DFT results

Calculations on Ag₁₀Cu₂Sn₃Sb (silver copper tin antimonide) in Pm with revPBE+D3(BJ) (remark: doubtful: it includes the strain energy of another functional's geometry) yield an E_form of -0.01 eV atom⁻¹. With vdW-DF-C09, we obtain for Bi₂Sb₂Se₃Te₃ in Cm an E_form of -0.24 eV atom⁻¹. With MACE-MPA-0 (machine-learned potential), we obtain for WReS₂Se₂ in P3m1 (remark: doubtful: it includes the strain energy of another functional's geometry) an E_form of -0.42 eV atom⁻¹. Calculations on RbCaInP2 in P-4m2 with MACE-MPA-0 (machine-learned potential) yield an E_form of -0.54 eV atom⁻¹. With LAK, we obtain for ferroelectric LiTaO3 in R3c an E_form of -3.06 eV atom⁻¹. In the lab, it shows a formation enthalpy of -1416 kJ/mol (rhombohedral, powder, 298 K, oxide melt solution calorimetry with thermochemical cycle). Calculations on intermetallic TaRuCo₂ in P4/mmm with r²SCAN+rVV10 yield an E_form of -0.11 eV atom⁻¹. Calculations on WSe₃ (tungsten triselenide) in Pm3̄m with PET-OMAD-S (machine-learned potential) (remark: doubtful: it includes the strain energy of another functional's geometry) yield an E_form of 0.21 eV atom⁻¹. With DFT (PBE), we obtain for Na₂AgNbO₄ (sodium silver niobium oxide) in P6̄m2 an E_form of -1.55 eV atom⁻¹. Calculations on Ga₆P₂As₃Sb in Cm with PET-OMAD-S (machine-learned potential) yield an E_form of -0.29 eV atom⁻¹. With DFT (PBEsol), we obtain for intermetallic RuCo₂Pd in P4/mmm (remark: doubtful) an E_form of 0.27 eV atom⁻¹. With DFT (PBE), we obtain for Pb₂ZrSnO₆ (lead zirconium tin oxide) in P4/mmm an E_form of -1.90 eV atom⁻¹. With LAK, we obtain for CaPbZr2O6 in Amm2 (remark: doubtful: it includes the strain energy of another functional's geometry) an E_form of -3.19 eV atom⁻¹. Calculations on intermetallic Hf₂Au₃In₃ in Amm2 with DFT (PBEsol) yield an E_form of -0.28 eV atom⁻¹. Calculations on Pd₄GeSn in P6̄m2 with rSCAN yield an E_form of -0.43 eV atom⁻¹. With PBE+D3(BJ), we obtain for YMoSe₃ (yttrium molybdenum selenide) in P3m1 an E_form of -0.77 eV atom⁻¹. With SCAN, we obtain for La₃TaO₇ (lanthanum tantalum oxide) in Cmmm (remark: doubtful: it includes the strain energy of another functional's geometry) an E_form of -3.70 eV atom⁻¹. Calculations on kotoite-type Mg₃B₂O₆ with PBE+D3 (remark: doubtful: it includes the strain energy of another functional's geometry) yield an E_form of -2.83 eV atom⁻¹. With DFT-LDA, we obtain for Ba₃Si₂ (barium silicide) in P4₃2₁2 an E_form of -0.44 eV atom⁻¹. With DFT (PBEsol), we obtain for HfSi₂ (hafnium disilicide) in Fm3̄m an E_form of 0.21 eV atom⁻¹. With r²SCAN+D4, we obtain for GaAl₅PAs₅ in Cm an E_form of -0.60 eV atom⁻¹. Calculations on intermetallic Lu₂CoZn₄Pb₄ in Pmm2 with DFT (PBE) yield an E_form of -0.08 eV atom⁻¹. With DFT-LDA, we obtain for Ca3SiSe in P3m1 an E_form of -0.84 eV atom⁻¹. With PET-OMAD-S (machine-learned potential), we obtain for a freestanding sheet of InSb₃Te₆ an E_form of -0.13 eV atom⁻¹. Calculations on BaB12Si in P4/mmm with SevenNet-l3i5 (machine-learned potential) yield an E_form of 0.03 eV atom⁻¹. With BLYP, we obtain for Cd₂Mg₃Se₂Te₃ in Cm (remark: doubtful: it includes the strain energy of another functional's geometry) an E_form of -0.94 eV atom⁻¹. With DFT-LDA, we obtain for LaFe2 in Fd-3m (spins ferromagnetic) (remark: doubtful: it includes the strain energy of another functional's geometry) an E_form of 0.07 eV atom⁻¹. With DFT (PBEsol), we obtain for C15 CsBi₂ an E_form of -0.33 eV atom⁻¹. Calculations on ZnS2O5 in Pbcn with r2SCAN meta-GGA yield an E_form of -1.24 eV atom⁻¹. Calculations on BaSrPd4Bi4 in C2/m with PET-OMAD-S (machine-learned potential) yield an E_form of -0.63 eV atom⁻¹. Calculations on SnPb₅Ge₆ (tin lead germanide) in P4̄m2 with DFT (PBE) yield an E_form of 0.22 eV atom⁻¹. With DFT (PBEsol), we obtain for Al₅BP₆ in P3m1 an E_form of -0.40 eV atom⁻¹. With r2SCAN meta-GGA, we obtain for BaSrIrO4 in I4mm (remark: doubtful: it includes the strain energy of another functional's geometry) an E_form of -2.16 eV atom⁻¹.